| Compound | Space group | System | Functional | Theoretical minimum direct band gap [eV] | experiment |
|---|---|---|---|---|---|
| NaLiNb2O6 | R3 | biaxially strained by +1.5% in the (11-20) plane | DFT-PBEsol | 3.971 | - |
| YLuO3 | R32 | - | DFT-HSE06 | 6.071 | - |
| Pb2InNbO6 | Amm2 | - | HSE06@PBE | 3.918 | - |
| Si3GeN4SeO | P1 | - | PBEsol0 | 5.639 | - |
| ZrS2 | P-3m1 | - | GW (G₀W₀@LDA) | 2.426 | - |
| Ga2Al2PAs3 | Cm | +1% uniaxial strain along [100] | DFT-r2SCAN | 1.495 | - |
| PbSnCl4 | R-3m | -3.6% biaxial strain in (11-20), no Poisson relaxation | DFT-PBEsol | 3.006 | - |
| paratellurite (TeO2) | - | uniaxially strained by -3.6% along [110], zero transverse strain | HSE06@PBE | 4.020 | unstrained TeO2 (alpha-TeO2 (paratellurite), P41212): smallest direct gap 3.79 eV (powder, diffuse reflectance spectroscopy) |